Mn$_{2}$PBr (Cm, no. 8) | HSEsol | highest spin moment of any atom 4.166 Bohr magnetons
CdZnS$_{2}$ (R3m, no. 160) | PBEsol | D$_{calc}$ 4.602 g/cc | nearest-neighbor distance averaged over all atoms 2.369 Å | lattice constant a 3.936 Å | length of lattice vector c 19.52 Å | S-site bond length averaged over the 4 nearest neighbours 2.423 Å
anatase HfO$_{2}$ | r²SCAN | calculated E$_{g}$ 5.03 eV [observed: HfO2 (phase not stated): band gap 5.68 eV (approximate value)]
Y$_{2}$MnCoO$_{6}$ (P$\bar{6}$m2, no. 187), (11$\bar{2}$0) plane strained biaxially by -1% | r²SCAN (remark: not the ground state; doubtful: the cells may differ in a second way, such as a distortion that only some of them made, so their differences needn't come from the stated change) | net magnetic moment μ 0.60 μB per atom
AlBN$_{2}$ (R3m, no. 160), at 10 GPa | HSE06@PBE | calculated E$_{g}$ 4.46 eV
MgBe$_{2}$N$_{2}$ (P$\bar{3}$m1, no. 164) | LDA (remark: without LO-TO splitting) | top zone-centre optical mode 810 cm⁻¹
B2 CsCl | PBEsol | ε$_{s}$ 8.4 [observed: static permittivity 7.2]
Heusler Ni$_{2}$ZnGe, at 6 GPa | RPBE | density of electronic states g(E) within roughly 0.2 eV on either side of the Fermi level 0.533 states/eV per atom | average band velocity magnitude at E$_{F}$ 5.755 10⁵ m/s